Task: estimate the hybrid DFT (HSE06) result for WMoSeTe3 (#156).
Answer: calculated largest gap near E_F 1.074 eV and calculated occupied-unoccupied gap 1.074 eV

Q: What does DFT (PBEsol) give for a (001)-oriented WMo2 surface (#69) (d_slab = 20.0 Å)?
A: The WF is 4.62 eV.

Task: estimate the DFT (LDA) result for a (10-11)-oriented Sn4As3 surface (#166) (d_slab = 3.6 Å) (remark: doubtful: it includes the strain energy of another functional's geometry).
Answer: surface energy 0.69 J/m^2

Q: What does vdW-DF-cx give for Mg2Cd2HgTe2Se3 (#1)?
A: The calculated electronic band gap is 1.03 eV.

Q: What does DFT (PBE) give for Ta substituting for Ti in rock-salt TiC (Fm-3m) (1 in 16)?
A: The density of states within about 0.4 eV of the Fermi energy is 0.177 states/eV per atom.

Q: What does PET-OMAD-S (machine-learned potential) give for a neutral vacancy on the zirconium sublattice (next to 6 N) in HfZr4CN4 (#12) (relative to the pure elements, supercell of 30 atoms)?
A: The ΔE_f is 3.63 eV.

Task: estimate the DFT (LDA) result for a freestanding sheet of As3Sb3Se4Te5.
Answer: ⟨d_NN⟩ 2.777 Å, out-of-plane distance between the outermost atoms 6.823 Å, a-axis length 3.976 Å, unit-cell edge length b 20.75 Å and average bond length from As to its 6 closest atoms 2.797 Å

Q: What does HSE06@PBE give for a sheet of Mo2S3Se (Cm) (2 layers) (remark: doubtful)?
A: The valence band maximum below the vacuum level is 5.88 eV.

Task: estimate the DFT (r2SCAN) result for MoVS3Te (#6).
Answer: total magnetic moment per atom 0.12 μB per atom

Task: estimate the DFT (PBE) result for a (10-10)-oriented TiCrC2 surface (#166) (d_slab = 3.4 Å) (remark: doubtful).
Answer: WF 3.99 eV

Task: estimate the DFT (PBE) result for HfZrTi2Ge4Si4 (#5).
Answer: volume 16.3 Å³ per atom

Q: What does vdW-DF-C09 give for CdCl2 (#164)?
A: The volume is 24.0 Å³ per atom.
As measured, CdCl2 (R-3m) has a volume of 24.94 Å³/atom (diffraction).

Task: estimate the DFT (LDA) result for a (100)-oriented ordered Ta0.5Nb0.5Se4 surface (#89) (d_slab = 18.0 Å).
Answer: density of states within about 0.2 eV of the Fermi energy 0.299 states/eV per atom

Task: estimate the DFT (LDA) result for Ti2NbN3 (#164) (remark: doubtful: it includes the strain energy of another functional's geometry).
Answer: formation energy from the elements -2.16 eV per atom

Task: estimate the DFT (PBE) result for a (10-10)-oriented wurtzite ZnO surface (d_slab = 11.4 Å).
Answer: surface energy 0.85 J/m^2

Task: estimate the DFT (r2SCAN) result for a (010)-oriented ScInS3 surface (#8) (d_slab = 7.6 Å).
Answer: valence band maximum below the vacuum level 6.69 eV